{"formula": "InBiS3", "sg": "Pnma", "xc": "r2SCAN meta-GGA", "one-third of the trace of the high-frequency dielectric tensor": 8.419, "mean long-wavelength refractive index": 2.902}
{"formula": "SbScO3", "sg": "R3m", "xc": "r2SCAN meta-GGA", "effective mass of electrons [m_e]": 0.61}
{"formula": "ScIn2AlN4", "sg": "R3m", "case": "+2% biaxial strain in the (0001) plane, other dimensions held", "xc": "DFT (PBEsol)", "mean nearest-neighbour (NN) spacing [Å]": 2.238, "shortest center-to-vertex distance in the Sc coordination polyhedron [Å]": 2.244, "maximum first-shell bond length around scandium [Å]": 2.254}
{"formula": "YCu3As2", "sg": "P-3m1", "case": "on the lattice of YCu3P2", "xc": "r2SCAN meta-GGA", "remark": "without LO-TO splitting", "maximum zone-center phonon frequency (no LO-TO splitting) [1/cm]": 252}
{"formula": "LaYBi2", "sg": "R-3m", "xc": "DFT (PBEsol)", "elastic stiffness coefficient c13 [GPa]": 44.21, "elastic stiffness coefficient c33 [GPa]": 79.19, "elastic stiffness coefficient c44 [GPa]": 46.79, "Poisson's ratio (Voigt–Reuss–Hill average)": 0.273, "longitudinal wave speed cL in a polycrystal [km s⁻¹]": 3.423, "vt (polycrystal) [km s⁻¹]": 1.912}
{"formula": "SnSi3", "sg": "Pmmn", "case": "-2.25% biaxial strain in the (010) plane, other dimensions held", "xc": "r2SCAN meta-GGA", "lowest q = 0 optical phonon frequency ν_opt (minus sign if imaginary) [1/cm]": 72.94}
{"formula": "Ti6AgGe", "sg": "P-6m2", "xc": "DFT (PBEsol)", "E_f [eV/atom]": -0.22}
{"formula": "potassium auride (KAu)", "sg": "Fm-3m", "xc": "DFT (PBEsol)", "volume per atom [Å3/atom]": 35.6}
{"formula": "chalcopyrite CuAlS2", "sg": "I-42d", "case": "-3% biaxial strain in the (110) plane", "experiment": "unstrained CuAlS2 (I-42d): highest zone-centre phonon = 446 cm⁻¹ (single crystal, 300 K, Raman scattering)", "xc": "DFT (PBEsol)", "remark": "without LO-TO splitting", "maximum zone-center phonon frequency (no LO-TO splitting) [1/cm]": 456}
{"formula": "MoBr6", "sg": "R-3", "case": "at 8 GPa", "xc": "r²SCAN+rVV10", "volume per atom [Å3/atom]": 23.2}
{"formula": "KPH2", "sg": "Imm2", "xc": "GW (G0W0 from r²SCAN)", "computed VBM–CBM gap [eV]": 4.29}
{"formula": "NbTiCN", "sg": "R3m", "case": "at 7.5 GPa", "xc": "DFT (PBEsol)", "average DOS within approximately ±0.2 eV of the Fermi level [states/eV per atom]": 0.329, "⟨vF⟩ [10⁵ m/s]": 6.606}
{"formula": "CuNiSn", "sg": "P42/mmc", "xc": "PET-OMat-S (machine-learned potential)", "E_f [eV/atom]": -0.09}
{"formula": "BeCd3S4", "sg": "P-43m", "case": "+1% biaxial strain in the (001) plane, other dimensions held", "xc": "DFT (PBEsol)", "static relative permittivity": 9.7}
{"formula": "strontium dialuminate (SrAl4O7)", "sg": "C2/c", "case": "-2% uniaxial strain along [010]", "xc": "DFT (PBEsol)", "remark": "without LO-TO splitting", "maximum zone-center phonon frequency (no LO-TO splitting) [1/cm]": 949}
{"formula": "CsRbSbF5", "sg": "Amm2", "case": "+1.6% biaxial strain in the (100) plane", "xc": "r2SCAN meta-GGA", "lowest q = 0 optical phonon frequency ν_opt (minus sign if imaginary) [1/cm]": 27.19, "one-third of the trace of the high-frequency dielectric tensor": 2.334, "mean long-wavelength refractive index": 1.528}